Computed values

Task: estimate the HSE06 result for FePtNi2 (space group I4/mmm, no. 139) (remark: doubtful: it includes the strain energy of another functional's geometry).
Answer: formation energy from the elements -0.3 eV per atom

Task: estimate the PBEsol+D3(BJ) result for Si-site Li in tetragonal silicon disulfide (space group I-42d, no. 122) (1-in-8 replacement).
Answer: total spin moment per cell 1 Bohr magnetons and maximum spin magnetic moment on a single atom 0.234 Bohr magnetons

Q: What does PBEsol give for Zn-site Ga (14-fold site) in Rh3NiZn4 (space group P4/mmm, no. 123) (doped with 12.5% gallium)?
A: The density of states within about 0.4 eV of the Fermi energy is 0.580 states/eV per atom.

Task: estimate the optB88-vdW result for a neutral Pd vacancy in RhPd2Cu5 (space group I4/mmm) (32-atom cell, from the pure elements) (remark: doubtful: it includes the strain energy of another functional's geometry).
Answer: defect formation energy 1.0 eV

Q: What does PBEsol give for the NbNi3(0001) surface (space group P63/mmc, no. 194) (6.4 Å slab)?
A: The density of states within about 0.2 eV of the Fermi energy is 0.744 states/eV per atom.

Task: estimate the r2SCAN result for Y-site Zr in rock-salt yttrium nitride (1-in-27 replacement).
Answer: substitutional energy -0.4 eV

Q: What does r2SCAN give for the (10-11) surface of Sc4IrCo2 (space group R-3m) (11.2 Å film)?
A: The electron work function is 2.9 eV.

Task: estimate the HSE06 result for the InAlSe2(100) surface (space group P-1, no. 2) (14.8 Å slab).
Answer: calculated bandgap 1.5 eV

Task: estimate the r2SCAN result for Cr-site vanadium in Cr2AlB2 MAB phase (doped with 10% vanadium).
Answer: density of states within about 0.4 eV of the Fermi energy 0.619 states/eV per atom

Task: estimate the r2SCAN result for the Na2AgCl3(110) surface (space group I4/mmm, no. 139) (11.1 Å slab).
Answer: calculated Eg^dir 3.309 eV

Task: estimate the PBEsol result for the (001) surface of Ni2SnSb (space group Pmmn) (13.5 Å film).
Answer: surface formation energy 1.3 J/m^2

Q: What does MACE-MPA-0 (machine-learned potential) give for niobium (Nb) (space group Fd-3m, no. 227)?
A: The volume is 19 Å3/atom.
Measurements on Nb (Im-3m) find a volume of 18.56 Å³/atom (diffraction).

Q: What does PBEsol give for Al-site Sn in RuNiGaAl (space group Pmmm, no. 47) (doped with 25% tin)?
A: The density of states within about 0.4 eV of the Fermi energy is 0.402 states/eV per atom.

Task: estimate the r2SCAN result for the SrHOI(11-20) surface (space group P63mc, no. 186) (8.4 Å slab).
Answer: E_vac − E_CBM 1.6 eV

Task: estimate the r2SCAN+rVV10 result for a neutral Pd-on-Te antisite (next to 3 Pd) in ZrPdTe4 (space group P-3m1) (24-atom cell, from the pure elements).
Answer: defect formation energy 1.3 eV

Task: estimate the HSE06 result for Sc-site Lu in LiScAuAl (space group F-43m, no. 216) (1-in-8 replacement) (remark: doubtful: it includes the strain energy of another functional's geometry).
Answer: substitutional energy 0.3 eV

Q: What does r2SCAN give for the ScBiSe3(010) surface (space group P21/m, no. 11) (7.9 Å slab)?
A: The E_vac − E_CBM is 4.2 eV.

Q: What does PBEsol give for ScZr5Rh6 (space group Cmmm)?
A: The formation energy from the elements is -0.8 eV per atom.

Q: What does B3LYP give for O-site Br (site 3 of 4) in NbVO5 (space group Pnma, no. 62) (1-in-20 replacement) (remark: doubtful: a hybrid seldom loses a moment, so this one has probably kept a false state from its start)?
A: The calculated width of the largest electronic gap close to EF is 3.127 eV, the calculated E_LUMO − E_HOMO is 0.000 eV, the total spin moment per cell is 0.000 Bohr magnetons and the maximum spin magnetic moment on a single atom is 0.006 Bohr magnetons.

Q: What does PBEsol give for SrAgGe3 (space group I4mm, no. 107)?
A: The formation energy from the elements is -0.3 eV per atom.

Q: What does HSE06 give for the BaSiTe3(010) surface (space group P-1, no. 2) (7.7 Å slab)?
A: The surface formation energy is 0.2 J/m^2.

Q: What does rVV10 give for a free-standing 2D crystal of Ti3VTe8 (space group R-3m, no. 166) (number of layers: 2)?
A: The density of states within about 0.2 eV of the Fermi energy is 0.638 states/eV per atom, the spin polarization ratio near the Fermi energy is 41.58 % and the maximum spin magnetic moment on a single atom is 1.418 Bohr magnetons.

Task: estimate the HSE06 result for a (100) slab of lead diselenide (PbSe2) (space group I4/mcm, no. 140) (12.8 Å slab).
Answer: VBM depth below vacuum 5.1 eV

Q: What does r2SCAN give for the (110) surface of Fe2Ir3Zn (space group P4/mmm) (7.6 Å film)?
A: The density of states within about 0.2 eV of the Fermi energy is 1.060 states/eV per atom, the spin polarization ratio near the Fermi energy is -1.87 % and the maximum spin magnetic moment on a single atom is 3.179 Bohr magnetons.

Task: estimate the SCAN+rVV10 result for bismuth niobate (BiNbO4) (space group I41/a, no. 88).
Answer: calculated bandgap 3.3 eV
Experiment gives BiNbO4 (phase not stated) a band gap of 3.5 eV.

Q: What does PBEsol give for a neutral vacancy on the Al sublattice (next to 8 Al, 2 Nb and 2 Ti) in TiNbAl6 (space group C2/m, no. 12) (24-atom cell, μi = μi(pure element))?
A: The defect formation energy is 2.5 eV.

Task: estimate the r2SCAN result for Pd4Bi3 (space group I4/mmm, no. 139).
Answer: density of states within about 0.4 eV of the Fermi energy 0.346 states/eV per atom

Task: estimate the PBEsol result for Ba2Ir3O9 (space group I23, no. 197).
Answer: formation energy from the elements -1.5 eV per atom

Task: estimate the r2SCAN result for Pt-site Al in Ca3Pt2Ga4 (space group C2/m, no. 12) (1-in-6 replacement).
Answer: density of states within about 0.4 eV of the Fermi energy 0.453 states/eV per atom

Task: estimate the PBEsol result for VRh4Pt4 (space group I4/mmm, no. 139).
Answer: formation energy from the elements -0.3 eV per atom

Q: What does PBEsol give for a (101)-oriented film of Y3Rh2Sn (thickness: approx. 10 Å, indexing: ordered cell, substitution: Pt for outermost Rh)?
A: The density of states within about 0.2 eV of the Fermi energy is 0.684 states/eV per atom.

Q: What does MACE-MPA-0 (machine-learned potential) give for Mo substituting for Zn in chalcopyrite ZnGeP2 (space group I-42d) (1 in 8)?
A: The substitutional energy is 1.6 eV.